First-principles data

alpha-trilithium nitride by DFT (r2SCAN) → theoretical energy band gap 1.47 eV [experimental value: band gap 2.2 eV (300 K)]
tetragonal hafnium titanate (I-4m2), (100) surface, 7.8 Å thick layer by HSEsol → theoretical energy band gap 4.57 eV [experimental value: HfTiO4 (orthorhombic, Pbcn): optical gap 3.42 eV (film, annealed, indirect allowed transition, XPS Hf:Ti 0.38:0.62, optical absorption)]
monoclinic GaIn2Se2S (Cm) by HSE06@PBE → theoretical energy band gap 1.25 eV
SnO (Pmn21), sheet, 2 layers by revTPSS → theoretical energy band gap 1.99 eV [experimental value: SnO (P4/nmm): optical gap 4.2 eV (nanostructure, 1 layer, electron energy-loss onset)]
Cs2RbI3 (I4/mmm), (110) surface, 3.8 Å film by HSE06@PBE → theoretical energy band gap 4.72 eV
HfSe2, sheet by GLLB-SC → theoretical energy band gap 1.20 eV
rhombohedral Pt3CaSrO8 (R3m) by PBE0@PBE → theoretical energy band gap 3.24 eV
tetragonal Pd2PbAs2 (P4/nmm), (100) surface, 8.8 Å thick layer by DFT (PBE) → theoretical energy band gap 0.00 eV
trigonal ZnMgO2 (P3m1), (11-20) surface, 6.5 Å thick layer by DFT (PBEsol) → theoretical energy band gap 2.23 eV [experimental value: Mg0.5Zn0.5O (alloy): band gap 4.5 eV (film)]
marcasite-type iron diselenide, (100) surface, 21.2 Å thick layer by WC → theoretical energy band gap 0.00 eV [experimental value: bulk FeSe2 (Pnnm): band gap 0.9 eV]
cubic GaScN2 (Fd-3m), (001) surface, 6.5 Å thick layer by DFT (PBEsol) → theoretical energy band gap 1.41 eV
orthorhombic hafnium(IV) silicate (Cmmm), (010) surface, 6.5 Å thick layer by r2SCANh → theoretical energy band gap 3.53 eV [experimental value: bulk HfSiO4 (amorphous): band gap 6.0 eV]
monoclinic MoW3S8 (Cm), 2D form, N = 2 layers by PBE0@PBE → theoretical energy band gap 2.51 eV [experimental value: Mo0.25W0.75S2 (alloy, P63/mmc): optical gap 1.9 eV (1 layer, reflectance contrast at room temperature)]
cubic InTi3N (Pm-3m) by hybrid DFT (HSE06) → theoretical energy band gap 0.00 eV
orthorhombic BiAgKCsI5Br (Imm2) by HSE06@PBE → theoretical energy band gap 1.39 eV
tetragonal VScSr2O6 (I4/m) by DFT (r2SCAN) → theoretical energy band gap 1.75 eV
monoclinic GaInN2 (Cm) by PBE0@PBE → theoretical energy band gap 2.10 eV [experimental value: In0.5Ga0.5N (alloy, wurtzite, P63mc): band gap 1.75 eV (film, 295 K, optical absorption)]
L10 ZnPd, (101) surface, 13.3 Å thick layer by DFT (LDA) → theoretical energy band gap 0.00 eV
β-trisilicon tetranitride, (0001) surface, 4.4 Å thick layer by DFT (r2SCAN) → theoretical energy band gap 1.57 eV [experimental value: bulk Si3N4 (amorphous): band gap 5.0 eV (approximate value)]
ZnAuGe2 (Pmn21) by DFT (LDA) → theoretical energy band gap 0.00 eV
fluorite-type strontium difluoride, (311) surface, 10.6 Å thick layer by HSE06@PBE → theoretical energy band gap 7.38 eV
wurtzite cadmium(II) selenide, (10-10) surface, 18.7 Å thick layer by MS2 → theoretical energy band gap 1.28 eV [experimental value: bulk CdSe (P63mc): band gap 1.7 eV (300 K)]
orthorhombic WTaSi4 (Cmmm) by revPBE → theoretical energy band gap 0.00 eV
trigonal PbSiC2 (P3m1), (11-20) surface, 3.4 Å thick layer by hybrid DFT (HSE06) → theoretical energy band gap 1.24 eV